Simulation summary

formula  symmetry  system  method  remark  result  expt.
Co1 Cu1 Fe3  P2/m  -  r2SCAN  -  net magnetization 2.05 μB/atom  -
C1 Ca2 Ge2 Os2  C2/m  -  PBEsol  -  θ<sub>D</sub>^el 326.0 K  -
Ti2SSe2Te  P3m1  -  rVV10  -  cell volume per atom 23.5 Å3/atom  -
Ag1 Mg1 Rb1 Te2  I-4m2  uniaxial [001] strain of +1%, laterally clamped  PBEsol  -  lowest Γ-point phonon frequency excluding acoustic modes (imaginary reported as negative) 46.64 1/cm; direction-averaged optical dielectric constant 6.305; n<sub>∞</sub> (orientational average) 2.511  -
BeAl2SiN4  I-42m  -  HSE06  -  calculated E<sub>g</sub>^dir 4.714 eV  -
ordered GeS<sub>0.5</sub>Se<sub>1.5</sub>  Cm  -2.4% biaxial strain parallel to (001)  r2SCAN+D3(BJ)  -  cell volume per atom 27.4 Å3/atom  -
Cd2Zn3S2Te3  R3m  -  r2SCAN  without LO-TO splitting  highest-frequency Γ mode without LO–TO splitting 312 1/cm  -
Al2 As1 B3 P4  R3m  -  PET-MAD-S 1.6 (machine-learned potential)  without LO-TO splitting  highest-frequency Γ mode without LO–TO splitting 768 1/cm  -
C2F6O3  P-1  at 4.5 GPa  DD-RSH-CAM  -  calculated E<sub>g</sub>^dir 12.66 eV  -
Cs3 I1 O1  Pm-3m  in the unit cell of Rb<sub>3</sub>OI  LDA  -  lowest Γ-point phonon frequency excluding acoustic modes (imaginary reported as negative) -143.7 1/cm  -
Cs2 Hg1 Se4 Si1  I-4  in the unit cell of Cs<sub>2</sub>HgGeSe<sub>4</sub>  HSE06  -  lowest Γ-point phonon frequency excluding acoustic modes (imaginary reported as negative) 15.71 1/cm  -
Au1 C1 N1 O1  P2<sub>1</sub>/m  -  MGGAC  -  calculated E<sub>g</sub>^dir 2.814 eV  -
Bi1 Ge1 V1  I4mm  -  PET-OMAD-S (machine-learned potential)  -  bulk elastic modulus 89 GPa  -
beta-MoGe2  I4/mmm  +0.8% uniaxial strain along [001]  HSE06  -  density of states within about 0.2 eV of the Fermi energy 0.081 states/eV per atom; strain energy 1.108 meV atom⁻¹; uniaxial stress (+ tensile, − compressive) 2.917 GPa  -
Co2 Hf1 Si2  Fmmm  -  BLYP  -  density of states within about 0.4 eV of the Fermi energy 0.623 states/eV per atom  -
BaZnInGa2  Imm2  -  MACE-MPA-0 (machine-learned potential)  -  cell volume per atom 24.6 Å3/atom  -
ordered Cs<sub>0.5</sub>Li<sub>0.5</sub>H  R3m  -  PBEsol+D4  -  lowest Γ-point phonon frequency excluding acoustic modes (imaginary reported as negative) -79.45 1/cm; direction-averaged optical dielectric constant 4.212; n<sub>∞</sub> (orientational average) 2.052; birefringence (n<sub>e</sub> − n<sub>o</sub>) 0.096  -
3R-tantalum diselenide  -  under +4.5% shear between [1-100] and [11-20]  r2SCAN  -  calculated E<sub>gap</sub> 0.00 eV  unstrained TaSe2 (R3m): band gap 0 eV (a metal, no gap)
Ag1 F6 Ga1 Rb2  P-3m1  -  TASK  -  calculated E<sub>g</sub>^dir 5.171 eV  -
AuIn2  P4/mmm  -  HSE06  doubtful  average band velocity magnitude at E<sub>F</sub> 10.97 10⁵ m/s  -
Sn2TiS5Se  Cm  -  RS-DDH  -  calculated E<sub>gap</sub> 0.85 eV  -
Ba3 Se1 Te2  Immm  -  PET-MAD-S 1.6 (machine-learned potential)  -  lowest Γ-point phonon frequency excluding acoustic modes (imaginary reported as negative) 57.94 1/cm  -
Pt1 Se6 Sn1 Ti1  P312  external pressure of 1.5 GPa  HSE06  -  calculated E<sub>gap</sub> 0.54 eV  -
Zr2SnS5Se  P3m1  at 1 GPa  r2SCAN+D3(BJ)  -  cell volume per atom 22.5 Å3/atom  -